crystal & symmetry & case & functional & result & lab value \\
\hline
cubic LaO6Ra2Re & Fm-3m & - & PBE0 & highest magnetic moment on any atom 0.90 μB; magnetic polarization J 0.00 T; energy of the lowest non-ferromagnetic order relative to the ferromagnetic state -50 meV per magnetic atom & - \\
monoclinic BeK2S4Si & C2 & - & HSE06 hybrid DFT & calculated Eg^dir 4.61 eV & - \\
Ge2Sb2Te5 & P3m1 & gap: HSE06, wavelength: 589, thickness: 500 & r²SCAN with independent particles and HSE06's gap & high-frequency dielectric constant ε∞ in the independent-particle approximation 42.26 & Ge2Sb2Te5 (alloy, Fm-3m): electronic permittivity = 37.1 (film, FTIR reflectance and ellipsometry) \\
cubic O5V2 & I213 & no spin & r2SCAN meta-GGA & volume per atom 19.6 Å^3/atom & O5V2 (Pmmn): volume = 12.80 Å³/atom (292 K, diffraction) \\
InBr & Fm-3m & - & DFT (PBE) & calculated density 4.29 g cm⁻³; decomposition energy ΔEd (compound minus competing phases) 14 meV per atom; E_coh 2.52 eV atom⁻¹ & InBr (orthorhombic, Cmcm): density = 4.96 g/cm³ (298 K) \\
orthorhombic CaO2 & Immm & start: HSE06 & derived from G0W0@HSE06 & G0W0 correction to the HSE06 band gap 1.96 eV & - \\
Cd2BP5 & I-4 & - & DFT (PBE) & volume per atom 19.1 Å^3/atom & - \\
rhombohedral Al4Be4C5 & R3m & - & DFT (PBE) & volume per atom 9.4 Å^3/atom & - \\
trigonal BPt3Rh6 & P-31m & - & r2SCAN meta-GGA & highest magnetic moment on any atom 0.31 μB; magnetic polarization J 0.24 T; abs((N_↑ − N_↓)/(N_↑ + N_↓)) at EF 15 %; energy of the lowest non-ferromagnetic order relative to the ferromagnetic state 2 meV per magnetic atom & - \\
monoclinic CrNiO5Si & C2/c & - & r²SCAN+U & calculated density 4.48 g cm⁻³; decomposition energy ΔEd (compound minus competing phases) 138 meV per atom & - \\
monoclinic ordered Hf0.5Ti0.5O2 & C2/c & - & r²SCANh & ΔHf -3.60 eV atom⁻¹ & HfTiO4 (orthorhombic alpha-PbO2 type, disordered, Pbcn): formation enthalpy = -2034 kJ/mol (powder, 298 K, oxide-melt solution calorimetry with tabulated oxide enthalpies) \\
monoclinic Au2F8Mn & P21/c & - & r²SCAN+U & calculated density 6.15 g cm⁻³; decomposition energy ΔEd (compound minus competing phases) 14 meV per atom & - \\
cubic B2F8LiNa & F-43m & - & DFT (PBE) & ΔHf -2.88 eV atom⁻¹ & - \\
rhombohedral BLa3N4 & R-3c & (11-20) face, against: water & DD-RSH-CAM, with the vacuum from r²SCAN & DD-RSH-CAM ionization potential 3.08 eV; electron affinity (EA) from the DD-RSH-CAM hybrid functional 0.86 eV & - \\
hexagonal NpZn2 & P6/mmm & - & r2SCAN meta-GGA & ΔHf -0.26 eV atom⁻¹ & - \\
rhombohedral BaC2MnO6 & R-3 & - & r²SCAN+U & volume per atom 13.0 Å^3/atom & - \\